1. TaVN<sub>2</sub> in P4/mmm, at 2.5 GPa: GGA-PBEsol cell volume per atom 9.6 A^3/atom
2. Hg<sub>2</sub>SeTe in P-4m2: GGA-PBEsol mass density 7.949 g cm⁻³, mean NN distance 2.716 Å, a 4.484 Å, unit-cell parameter c 6.314 Å, average distance from the Hg site to its 4 nearest neighbors 2.743 Å
3. titanium carbide in Fm-3m, on the lattice of HfC: GGA-PBE mean NN distance 2.327 Å, average distance from the Ti site to its 6 nearest neighbors 2.327 Å
4. ZrTi<sub>3</sub>Si<sub>8</sub> in C222, +1.5% biaxial strain in the (001) plane, other dimensions held: PET-OMAD-S (machine-learned potential) E<sub>strained</sub> − E<sub>unstrained</sub> 6.935 meV/atom, average in-plane stress (σ<sub>xx</sub> + σ<sub>yy</sub>)/2 (tensile > 0) 4.952 GPa
5. Mg2H2O3, sheet, +0.75% biaxial strain in its plane: GGA-PBE CBM depth below vacuum 1.12 eV
6. SiO2 in P6222: HSE06@PBE computed lowest direct bandgap 7.641 eV [measured: SiO2 (P42/mnm): optical gap 8.75 eV (single crystal, 290 K, optical absorption threshold)]
7. MoSSe in P-6m2: rev-vdW-DF2 cell volume per atom 19.3 A^3/atom
8. Ag<sub>2</sub>CuSn in Pmn2<sub>1</sub>, -0.5% biaxial strain in the (001) plane: GGA-PBEsol cell volume per atom 16.7 A^3/atom
9. chromium sulfide bromide in Pmmn, spins ferromagnetic: rev-vdW-DF2 net magnetic moment μ 1.00 μB per atom [measured: CrSBr (orthorhombic layered van der Waals, Pmmn): saturation moment per atom 0.9167 μB (single crystal, in a saturating field, magnetization)]
10. Mg<sub>3</sub>NF<sub>3</sub> in Pm-3m: GGA-PBEsol formation energy per atom -2.60 eV/atom
11. K<sub>2</sub>ClBr in R-3m, +1% biaxial strain in the (0001) plane, other dimensions held: GGA-PBEsol (remark: without LO-TO splitting) maximum zone-center phonon frequency (no LO-TO splitting) 144 cm-1
12. silicon-XII, +1% biaxial strain in the (0001) plane: GGA-PBEsol E<sub>strained</sub> − E<sub>unstrained</sub> 2.299 meV/atom, average in-plane stress (σ<sub>xx</sub> + σ<sub>yy</sub>)/2 (tensile > 0) 1.984 GPa